Computed values

At the r²SCAN+rVV10 level, 1L-WS2/Cu (110) shows a vacuum-level shift ΔE_vac upon sheet adsorption of -0.048 eV. At the r²SCAN with spin–orbit coupling level, holes in Bi2Ge3Te6 in R3m, No. 160 (remark: The undoped crystal's own electrons and holes change the coefficient by 10 μV/K or more up to 10²⁰ per cm³ at 300 K, up to 10²⁰ at 600 K and up to 10²⁰ at 900 K, and the second set's often at heavier doping and lower temperature too. Those values, of which some even have their sign reversed, hang on the overlap, and on giving electrons and holes the same relaxation time. r2SCAN can close a real gap. HSE06 gives these bands no gap) shows a thermopower at 600 K for a doping level of 1e+19 cm⁻³ of -17 μV/K. According to r²SCAN with HSE06 band edges, a vanadium self-interstitial in beta-silver metavanadate in Cm, No. 8 has a zero-phonon line energy E_ZPL for capture of an electron by the defect with charge +3 of 1.63 eV, a relaxation energy for electron capture in charge state +3 of 0.33 eV, a mean phonon energy ħω for electron capture at q = +3 of 76 meV, a luminescence peak if a centre of charge +3 captures an electron radiatively of 1.30 eV and a full width at half maximum of the emission band at room temperature for electron capture at charge +3 of 0.39 eV. At the r²SCAN+rVV10 with HSE06 band edges level, P63mc BeO(10-10) on C2/m BiSe2(10-1) shows a valence band offset ΔE_v (positive if lower in BiSe2) of -2.69 eV and a conduction band offset ΔE_c (positive if lower in BiSe2) of 6.20 eV. According to r²SCAN with spin–orbit coupling, ordered Zr0.2Ti0.8Mn in P4/mmm, No. 123 has a zirconium orbital moment m_orb for S ∥ c of -0.028 μB and a Zr orbital moment for magnetization along the a axis of -0.018 μB. According to r²SCAN with spin–orbit coupling, Zn15Mn in P-6m2, No. 187 has a magnetocrystalline anisotropy constant of -0.0097 MJ/m³ and a magnetocrystalline energy of -0.014 meV per magnetic atom. At the r2SCAN meta-GGA level, IrLaSiP in P4/nmm, No. 129 shows an absolute value of the nuclear quadrupole coupling constant of iridium of 13.0 MHz, a highest-frequency Ir NQR line of 6.50 MHz and a V_zz at the Si nucleus of 0.41 ×10²¹ V/m². According to r²SCAN+rVV10 shifted to the HSE06 gap, C12H11NO6 in P-1, No. 2 has an Abbe coefficient of 7.5. According to G0W0 from r²SCAN, CuLa3GeSe7 in P63, No. 173 (geometry optimized at the r²SCAN+rVV10 level) has a calculated min. direct gap of 2.42 eV. Measurements on CuLa3GeSe7 (P63) find a band gap of 2.0 eV (hexagonal, approximate value). According to r²SCAN+rVV10, BaHBr (001) grown on Cu3NbS4 (110) has a W_sep of 0.31 J/m2 and an interface dipole of -2.27 eV. According to r²SCAN with spin–orbit coupling, MnFrAtO6 in P312, No. 149 has an orbital moment of Mn with magnetisation in the [−0.04 0 1] direction of -0.019 μB and an orbital moment of Mn with magnetisation in the [1 0 0.02] direction of -0.018 μB. According to r²SCAN with HSE06 band edges, a Fe-for-Sr substitution (Fe_{Sr}) in ordered Ba0.5Sr0.5O in R-3m, No. 166 has a full width at half maximum of the emission band at room temperature for electron capture at charge +2 of 0.74 eV. According to r²SCAN+rVV10, I41md NbP(001) on Fm-3m PaN(100) (remark: the work of separation and contact potential missed their lab checks) has a W_sep of 3.51 J/m2 and a contact potential difference Φ(NbP) − Φ(PaN) of 1.95 eV. According to r2SCAN meta-GGA, Pt2CoNb in P4/mmm, No. 123 has a V_zz at the Pt nucleus of -1.89 ×10²¹ V/m² and a platinum electric field gradient (EFG) asymmetry parameter of 0.11. According to r²SCAN+rVV10, NiS (11-20) grown on MgGeAs2 (110) has a shortest interfacial contact distance of 2.34 Å and an interface dipole of 0.88 eV. According to r²SCAN+rVV10, Zn2CdTe3 in Cc, No. 9 has a Cd a-axis RMS displacement at 298 K of 0.138 Å, an rms displacement of Cd along the b axis at 298 K of 0.138 Å, an rms vibrational amplitude of cadmium in the c direction at 298 K of 0.142 Å, a Zn a-axis RMS displacement at 298 K of 0.129 Å, an rms displacement of Zn along the b axis at 298 K of 0.128 Å and an rms vibrational amplitude of zinc in the c direction at 298 K of 0.128 Å. At the r²SCAN with spin–orbit coupling level, PdFeSbO6 in P-31c, No. 163 shows an iron orbital moment m_orb for S ∥ c of 0.015 μB and a Fe orbital magnetic moment (spin quantization axis along [1 −1 0]) of 0.020 μB. At the r2SCAN meta-GGA level, the 197Au Mössbauer parameters of AuY4Te in Pnma, No. 62 shows a Mössbauer quadrupole splitting of gold of -2.21 mm/s, a V_zz at the Au nucleus of -19.1 ×10²¹ V/m² and a gold electric field gradient (EFG) asymmetry parameter of 0.76. At the HSE06 hybrid DFT level, CeCsSe2 in P63/mmc, No. 194 shows a calculated VBM–CBM gap of 3.0 eV. At the GW (G0W0 from r²SCAN) level, copper gallium oxide (CuGaO2) in Pna21, No. 33 shows a calculated VBM–CBM gap of 1.2 eV. Experimentally, it has a band gap of 1.47 eV (powder, diffuse reflectance absorption edge). According to r²SCAN with HSE06 band edges, Nb on Ti's site in BaTi4O9 in Pmmn (site 4e at 0.25 0.54 0.69, in the growth that favours it most) has a ΔH_f (E_F = E_VBM + E_g/2) of -1.26 eV. According to r²SCAN with spin–orbit coupling, Ag6SrF8 in R-3, No. 148 (remark: The undoped crystal's own electrons and holes change the coefficient by 10 μV/K or more up to 10¹⁸ per cm³ at 600 K and up to 10¹⁹ at 900 K, and the second set's often at heavier doping and lower temperature too. Those values, of which some even have their sign reversed, hang on the gap, and on giving electrons and holes the same relaxation time. r2SCAN usually makes a gap too narrow. HSE06 gives these bands a gap of 2.39 eV; The holes are so heavy that they may hop rather than move in bands, which the calculation assumes) has a n_i at 600 K of 8.1e+15 per cm³. At the r²SCAN with spin–orbit coupling level, GaCuMn in P63/mmc, No. 194 shows a manganese orbital moment m_orb for S ∥ c of 0.008 μB and a Mn orbital moment for magnetization along the a axis of 0.007 μB. According to r2SCAN meta-GGA, ordered Ta0.5Nb2.5Ir in P-4m2, No. 115 has an absolute value of the nuclear quadrupole coupling constant of iridium of 40.4 MHz and a highest-frequency Ir NQR line of 21.0 MHz. According to r2SCAN meta-GGA, Sc2(SeO3)3 in P63/m (at 300 K) has an intragrain lattice thermal conductivity along a for a grain size of 100 nm of 0.78 W/(m·K), a lattice contribution to the thermal conductivity along b within one grain of size 100 nm of 0.78 W/(m·K) and a c-axis lattice thermal conductivity of a single 100 nm grain of 2.7 W/(m·K). At the r²SCAN with spin–orbit coupling level, C14H32Gd2O28 in P-1, No. 2 shows an orbital moment of Gd with magnetisation in the [1 −0.42 0.99] direction of 0.014 μB and an orbital moment of Gd with magnetisation in the [1 0.59 0.07] direction of 0.013 μB. According to r²SCAN+U+rVV10, Mn(SO4)2 in P-1 has a V/N of 12 Å^3/atom. At the MS2 level, In3Pd2 in P-3m1, No. 164 shows an E_f of -0.5 eV atom⁻¹. In experiments on In3Pd2 (P-3m1), the formation enthalpy is -276.1 kJ/mol (powder, 320 K, tin solution calorimetry). According to r2SCAN meta-GGA, Y2IrGa in P4/mmm has a V_zz at the Ir nucleus of 5.89 ×10²¹ V/m², an iridium electric field gradient (EFG) asymmetry parameter of 0.00, an absolute value of the nuclear quadrupole coupling constant of iridium of 116 MHz and a highest-frequency Ir NQR line of 58.1 MHz. According to r2SCAN meta-GGA, NiCu4Au2 in I4/mmm has a V_zz at the Au nucleus of 19.4 ×10²¹ V/m², a gold electric field gradient (EFG) asymmetry parameter of 0.42, an absolute value of the nuclear quadrupole coupling constant of gold of 257 MHz and a highest-frequency Au NQR line of 132 MHz. At the r2SCAN meta-GGA level, potassium metaarsenate (KAsO3) in P212121, No. 19 shows a 1D u_rms(K) at 0 K of 0.067 Å, a 1D u_rms(As) at 0 K of 0.043 Å and a 1D u_rms(O) at 0 K of 0.073 Å. According to r2SCAN meta-GGA, BeMgS2 in Cm, No. 8 (remark: signs depend on the cell's orientation) has a r42^el of 0.17 pm/V and a r23^el of 0.17 pm/V.